Computed values

Crystal	Symmetry	System	Theory	Result	measured
monoclinic Te8Se	C2	-	hybrid DFT (HSE06)	calculated band gap 0.73 eV	-
cubic LiMgPtSb	F-43m	-	DFT (r2SCAN)	energy of formation -0.49 eV per atom	-
trigonal LiMg2AlF8	P312	gap: HSE06, wavelength: 200, thickness: 500	r2SCAN with independent particles and HSE06's gap, at 200 nm	refractive index at 200 nm, if that lies below the direct gap 1.42; birefringence at 200 nm, if that lies below the direct gap 0.010	-
kyawthuite (BiSbO4)	-	-	DFT (PBE)	density 7.88 g/cm³; energy above competing phases -74 meV/atom; cohesive energy 4.28 eV/atom	-
orthorhombic Fe2Mo3O12	Pbcn	-	r2SCAN+U	density 3.49 g/cm³; energy above competing phases -12 meV/atom	-
hexagonal Na2MgTl6	P63/mcm	-	DFT (r2SCAN)	volume 28.1 Å³ per atom	-
hexagonal YFe2Co3	P6/mmm	transition: Curie	PBE force theorem	Curie-Weiss temperature by the force theorem 1725 K; magnon bandwidth by the force theorem 725 meV; spin-wave stiffness by the force theorem 662 meV Å²	-
monoclinic Sr2Ca5N10	C2/m	treated as non-magnetic	DFT (r2SCAN)	energy of formation -0.68 eV per atom	-
rhombohedral RbIO3	R3m	-	diffusion Monte Carlo on cohesion (with LDA's fixed nodes)	cohesive energy by diffusion Monte Carlo 2.98 eV per atom	-
cubic Y3Mg13	Im-3m	-	DFT (PBE)	net moment 0.00 μB per atom	-
orthorhombic SrRuO3	Pnma	-	DFT (r2SCAN)	volume 12.1 Å³ per atom	volume 12.08 Å³/atom (diffraction)
hexagonal VN	P63/mmc	-	DFT (r2SCAN)	shear modulus 231 GPa; Young's modulus 567 GPa	VN (NaCl type, Fm-3m): shear modulus 142 GPa; VN (cubic, Fm-3m): Young's modulus 380 GPa (298 K)